First-principles data

compound  symmetry  system  measured  functional  remark  top zone-centre optical mode [1/cm]
tetragonal Cd₂Sn₂Sr  I4/mmm, no. 139  -  -  DFT-LDA  without LO-TO splitting  179
3R-WS2  R3m  +2.25% shear strain between [11-20] and [0001]  unstrained WS2 (P63/mmc): highest zone-centre phonon = 438.3 cm⁻¹ (powder, 300 K, infrared reflectance)  r2SCAN+D3(BJ)  without LO-TO splitting  439
LaMg6Al2  P4/mmm  -  -  PET-MAD-S 1.6 (machine-learned potential)  without LO-TO splitting  368
tetragonal AgIn₄Ni  P4/mmm, no. 123  -  -  BEEF-vdW  without LO-TO splitting  160
tetragonal NbNi₆Sn  P4/mmm, no. 123  -  -  r²SCAN  without LO-TO splitting  269
orthorhombic C₂Ge₅Sn  Cmm2, no. 35  -  -  DFT-LDA  without LO-TO splitting  556
rhombohedral As₃Ga₂In₂P  R3m, no. 160  +2% biaxial strain in the (10-10) plane  -  PET-OMAD-S (machine-learned potential)  without LO-TO splitting  306
orthorhombic Hg₂SeTe₂Zn  Imm2, no. 44  at 4.5 GPa  -  r²SCAN  without LO-TO splitting  205
hexagonal BaMgOS  P6₃mc, no. 186  on the lattice of BaCdOS  -  r2SCAN+D3(BJ)-ATM  without LO-TO splitting  631
tetragonal C₂Eu  I4/mmm, no. 139  +1% biaxial strain in the (001) plane  unstrained C2Eu (C2/c): highest zone-centre phonon = 1837 cm⁻¹ (powder, Raman)  PET-OMat-S (machine-learned potential)  without LO-TO splitting  1750
γ-GaSe  R3m, no. 160  -0.8% uniaxial strain along [11-20]  unstrained GaSe (γ, R3m): highest zone-centre phonon = 307.4 cm⁻¹ (single crystal, 298 K, A1 mode, Raman scattering)  HSE06+D3  without LO-TO splitting  313
tetragonal AsBiY₂  P4/nmm, no. 129  -  -  HISS  without LO-TO splitting  260
tetragonal HgNa₂SiTe₄  I4̄2m, no. 121  -  -  HISS  without LO-TO splitting  390
tetragonal BMg₃N₃  P4/mmm, no. 123  +2.4% uniaxial strain along [110]  -  r²SCAN  without LO-TO splitting  1773
L12 Ni3Co  Pm-3m  -  -  HSE  doubtful: the cells may be in different spin or electronic states, so their differences needn't come from the stated change; without LO-TO splitting  296
trigonal CsF₆HgY  P312, no. 149  +2% uniaxial strain along [0001]  -  GGA-PBEsol  without LO-TO splitting  440
tetragonal ClHTl  I4/mmm, no. 139  -  -  PET-MAD-S 1.6 (machine-learned potential)  without LO-TO splitting  4371
Mg4SSe2Te  P-4m2  -  -  r²SCAN  without LO-TO splitting  343
Au4AgSn3  Pmm2  -1% uniaxial strain along [001]  -  GGA-PBEsol  without LO-TO splitting  175
monoclinic CdMgO₃Zn  P2₁/m, no. 11  -  -  GGA-PBEsol  without LO-TO splitting  527
WPt2Ni  I-4m2  -  -  GGA-PBEsol  without LO-TO splitting  212
trigonal AgRhS₂  P3m1, no. 156  -  -  SevenNet-l3i5 (machine-learned potential)  without LO-TO splitting  332
monoclinic CuHg₂InTe₄  Cm, no. 8  +2.4% biaxial strain in the (010) plane  -  MACE-MPA-0 (machine-learned potential)  without LO-TO splitting  147
β-CuPd  -  at 16 GPa  -  r²SCAN  without LO-TO splitting  251